Simulation summary

LaCuOTe (P4/nmm) by PET-OMat-S (machine-learned potential) => V/N 21 Å3/atom
MgSn2O3 (P3m1) by PBEsol => V/N 17 Å3/atom
SrBaBi (I4/mmm) by PET-OMat-S (machine-learned potential) => V/N 43 Å3/atom
KBaHgSb (P-43m) by SCAN => V/N 36 Å3/atom
TaRu (P4/mmm), +1% biaxial strain in the (100) plane by PBEsol => V/N 16 Å3/atom; vs experiment: unstrained TaRu (P4/mmm): volume = 15.79 Å³/atom (diffraction)
La2MnPd3P4 (P-4m2) by HISS (remark: not the ground state; doubtful) => V/N 18 Å3/atom
Rh2CoAl4 (P4/mmm) by MACE-MPA-0 (machine-learned potential) => V/N 14 Å3/atom
NpF4 (I41/amd) by PBEsol => V/N 16 Å3/atom
W3MoO12 (I4mm) by HSE06 => V/N 14 Å3/atom
Sb2O3 (P63mc), at 4 GPa by PBEsol => V/N 13 Å3/atom; vs experiment: Sb2O3 (Fd-3m) at ambient pressure: volume = 17.10 Å³/atom (diffraction)
La6AgAuO12 (C2/m), biaxially strained by -4.5% in the (001) plane by r2SCAN => V/N 15 Å3/atom
Ca4Ag4Bi3Sb (I4mm) by LDA => V/N 24 Å3/atom
γ-Cu3Sn (Fm-3m), 4 GPa by AM05 => V/N 13 Å3/atom; vs experiment: Cu3Sn (Cmcm) at ambient pressure: volume = 14.27 Å³/atom (293 K, diffraction)
Ag2HgSnSTe3 (Cc) by HSE06 => V/N 32 Å3/atom
PbHgSnS3 (P3m1) by PET-OMAD-S (machine-learned potential) => V/N 23 Å3/atom
ordered Mg0.5Hg0.5S (C2/c) by SCAN+rVV10 => V/N 22 Å3/atom